Sn4SSe7 in P3m1
functional: DFT (LDA)
calculated maximum gap around the Fermi energy: 0.286 eV
calculated E_gap (HOMO-LUMO): 0.286 eV

ScSnGeSbTe5 in P3m1
functional: rVV10
elastic stiffness coefficient c44: 29.04 GPa
highest Γ-point phonon frequency of the simulation cell: 211.8 cm-1
formation energy referenced to the P3m1 phases of ScGe2SbTe5 and ScSn2SbTe5: 2.671 meV per atom
Poisson's ratio (Voigt–Reuss–Hill average): 0.255

Ti, (10-10) film, thickness of about 10 Å, with substitution of the outermost Ti by Nb
functional: DFT-PBEsol
electron work function: 4.8 eV

W2C in Pbcn, (010) surface, 6.0 Å film
functional: DFT-PBEsol
surface energy per unit area: 3.6 J m-2

Mo3B2 in P4/mbm, (100) facet, 9.0 Å slab
functional: DFT-PBE
mean nearest-neighbour distance: 2.122 angstrom
z_max − z_min of the slab's atomic positions: 7.709 angstrom
minimum nearest-neighbour distance: 1.789 angstrom

HfNbC2 in R-3m, (10-10) facet, 5.5 Å slab
functional: DFT-PBE
remark: doubtful: it includes the strain energy of another functional's geometry
surface energy per unit area: 3.6 J m-2

ZrGeO4 in I4_1/a, (001) facet, 7.9 Å slab
functional: optB88-vdW
CBM depth below vacuum: 3.8 eV

ScB2N3 in C2/m, (110) facet, 7.6 Å slab
functional: PET-OMAD-S (machine-learned potential)
surface energy per unit area: 1.6 J m-2

MgZnO2 in Cm, (010) facet, 5.0 Å slab
functional: HSE06@PBE
calculated E_g (direct): 3.817 eV
experiment: MgZnO2 (alloy, P63mc): band gap 4.5 eV (film)

TiWN in P3m1, (11-20) facet, 4.5 Å slab
functional: SevenNet-0 (machine-learned potential)
surface energy per unit area: 2.4 J m-2

TlAgAl2F8 in I4/mmm
functional: DFT (r2SCAN)
CBM effective mass: 1.47 m_e

MoSiO4 in Cmmm
functional: PET-OMat-S (machine-learned potential)
volume per atom: 10 Å³/atom

Ga6Al2In4As3Sb9 in Cm
functional: DFT-PBEsol
formation energy: -0.1 eV per atom

Sb6SeTe8 in Cm
functional: PBE+D3
formation energy: -0.2 eV per atom

pyrite-type ZnS2
functional: MACE-MPA-0 (machine-learned potential)
volume per atom: 18 Å³/atom

Ba2SeS3 in P1
functional: MS2
orientationally averaged effective hole mass (harmonic average): 1.336 m_e

rock-salt HfC in Fm-3m
functional: DFT (r2SCAN)
bulk modulus B_0: 246 GPa
experiment: bulk modulus 241 GPa (298 K)

In3PSb2 in P3m1
functional: DFT-PBEsol
remark: without LO-TO splitting
maximum zone-center phonon frequency (no LO-TO splitting): 291 cm-1

TaMo in Cmmm, (100) facet, 9.6 Å slab
functional: DFT-PBEsol
DOS near E_F (about ±0.2 eV): 1.237 states/eV per atom

Ni2In3 in P-3m1, (0001) facet, 15.9 Å slab
functional: WC
remark: doubtful: it includes the strain energy of another functional's geometry
surface energy per unit area: 1.2 J m-2

RbCuBr3 in Pbcn
functional: DFT-PBEsol
remark: not the ground state
DOS near E_F (about ±0.4 eV): 0.449 states/eV per atom
spin polarization near E_F: -13.21 %
largest single-site spin moment (m_max): 0.345 Bohr magnetons

MgSb2 in P2_1/m, (010) facet, 10.1 Å slab
functional: DFT-PBEsol
surface energy per unit area: 0.5 J m-2

Bi2Sb4Se3Te6 in C2/m, sheet, 1-layer slab
functional: HSE06@PBE
calculated E_g (direct): 1.401 eV

rock-salt EuS, substitutional Sb impurity at the S site, doped with 12.5% antimony
functional: DFT-PBE
DOS near E_F (about ±0.4 eV): 0.928 states/eV per atom
spin polarization near E_F: 89.67 %
total spin magnetic moment of the cell: 54.98 Bohr magnetons
largest single-site spin moment (m_max): 6.558 Bohr magnetons